Simulation summary

At the HSE06@PBE level, a (11-20) slab of AlGa2PAs2 [#156] (t_film = 8.0 Å) shows a calculated smallest direct gap of 2.205 eV. At the PBE+D3(BJ) level, an ultrathin sheet of Sn3PbO4 [#99] (number of layers: 2) shows a calculated smallest direct gap of 1.197 eV. At the r2SCAN+D3(BJ) level, Sn3S2Se4 [#8] shows a calculated smallest direct gap of 0.967 eV. According to HSE06@PBE, CdPbSSe [#160] has a calculated smallest direct gap of 1.917 eV. At the HSE06@PBE level, a (10-10) slab of wurtzite InP (t_film = 14.6 Å) shows a calculated smallest direct gap of 1.425 eV. In the lab, InP (P63mc) shows a band gap of 1.42 eV (nanostructure, 300 K, photoluminescence). According to PBE, a (001) film of ScN (about 9 Å thick) (remark: doubtful: the gap is so narrow that the bands may be crossed or inverted) has a calculated smallest direct gap of 0.092 eV. According to GLLB-SC, a (010)-oriented slab of Au2RbCsSe2 (slab thickness of about 11 Å, indexed in the ordered cell, Rb atoms nearest the surface replaced with K) has a calculated smallest direct gap of 3.468 eV. According to PBEsol, a (010) slab of ordered Hf0.5Ti0.5O2 [#18] (t_film = 7.6 Å) has a calculated smallest direct gap of 2.666 eV. At the HSE06@PBE level, a (110) slab of AlAs (t_film = 18.1 Å) shows a calculated smallest direct gap of 2.202 eV. As measured, bulk AlAs (zincblende, F-43m) has a smallest direct gap of 2.95 eV (300 K). According to HSE06@PBE, a (10-10) slab of wurtzite GaP [#186] (t_film = 13.3 Å) has a calculated smallest direct gap of 2.213 eV. As measured, GaP (P63mc) has a band gap of 2.19 eV (nanostructure, film, 10 K, photoluminescence excitation). At the HSE06@PBE level, a (001) slab of scheelite WSrO4 [#88] (t_film = 11.8 Å) shows a calculated smallest direct gap of 6.254 eV. According to PBE, a (110) slab of HfSiO4 [#216] (t_film = 5.8 Å) has a calculated smallest direct gap of 0.856 eV.